How well do first-principles methods describe LiCrTe2 (P-3m1)?

Lattice constant a. Calculations give 3.989 Å with PBEsol. In the lab it is 3.949 Å (powder, 300 K, synchrotron X-ray diffraction), 3.965 Å (1.8 K, neutron powder diffraction), 3.951 Å (175 K, neutron powder diffraction) and 3.967 Å (4 K, time-of-flight neutron powder diffraction).

Lattice constant c. Calculations give 6.401 Å with PBEsol. Measurements give 6.676 Å (powder, 300 K, synchrotron X-ray diffraction), 6.545 Å (1.8 K, neutron powder diffraction), 6.62 Å (175 K, neutron powder diffraction) and 6.553 Å (4 K, time-of-flight neutron powder diffraction).